Simulation summary

Q: What does DFT (LDA) give for Fe8NbHf3 [P3m1] (spin-polarized, FM)?
A: The calculated band gap Eg is 0.00 eV.

Q: What does HSEsol give for TiZrBa2O6 [P4/mmm]?
A: The calculated band gap Eg is 3.12 eV.
Measurements on TiZrBa2O6 (alloy, Pm-3m) find a band gap of 3.3 eV (diffuse reflectance).

Q: What does HSE06@PBE give for table salt?
A: The calculated band gap Eg is 6.30 eV.
In experiments on it, the band gap is 9.1 eV.

Task: estimate the DFT (LDA) result for AlV2O4 [Fd-3m] (started as Imma) (remark: not the ground state).
Answer: calculated band gap Eg 0.00 eV